GGA-PBEsol gives ordered Hf₀.₅Zr₀.₅O₂ [P-4m2] (biaxially strained by -0.75% in the (001) plane) an atomic volume of 10.9 Å³ per atom.
PBE+U gives Ba₂SrNi₂O₆ [I4/mmm] an atomic volume of 14.9 Å³ per atom.
GGA-PBEsol gives GeTiO₄ [Cmmm] an atomic volume of 9.9 Å³ per atom.
r²SCAN predicts that Fe2Co2Ni [R3m] has an atomic volume of 11.2 Å³ per atom.
GGA-PBE gives Y₂ScInN₄ [Cm] an atomic volume of 13.6 Å³ per atom.
GGA-PBE gives LuSmIn₂ [Fm-3m] (remark: not the ground state) an atomic volume of 27.5 Å³ per atom.
SevenNet-0 (machine-learned potential) gives TaC [P63/mmc] (started as NiAs type) an atomic volume of 11.8 Å³ per atom. Experiment gives TaC (Fm-3m) a volume of 11.04 Å³/atom (diffraction).
GGA-PBE gives rutile-type VF₂ (biaxially strained by -0.5% in the (001) plane) an atomic volume of 12.7 Å³ per atom. Measurements on unstrained VF2 (P42/mnm) find a volume of 12.44 Å³/atom (diffraction).
WC predicts that YTaO4 [Cmmm] has an atomic volume of 13.1 Å³ per atom. Measurements on YTaO4 (P2/c) find a volume of 12.21 Å³/atom (diffraction).
r²SCAN gives Zn₄S₂SeTe [P3m1] an atomic volume of 22.5 Å³ per atom.
PET-OMat-S (machine-learned potential) predicts that In₃P₂As [C222₁] has an atomic volume of 27.5 Å³ per atom.
PET-OMAD-S (machine-learned potential) gives CdTe (under uniaxial strain of +0.5% in the [001] direction) an atomic volume of 34.3 Å³ per atom. Measurements on unstrained CdTe (F-43m) find a volume of 34.01 Å³/atom (diffraction).
GGA-PBE gives TaWCrC [P-3m1] (ordered P-3m1 structure with 0% unlike-atom pairs) an atomic volume of 13.2 Å³ per atom.
vdW-DF-cx gives WReO₆ [P4/mmm] (2.5 GPa) an atomic volume of 13.4 Å³ per atom.
PET-OMAD-S (machine-learned potential) gives TaW [Cmmm] (under uniaxial strain of -1.5% in the [100] direction) an atomic volume of 16.5 Å³ per atom.
GGA-PBE gives HoCoGa₄ [Cmcm] an atomic volume of 17.1 Å³ per atom.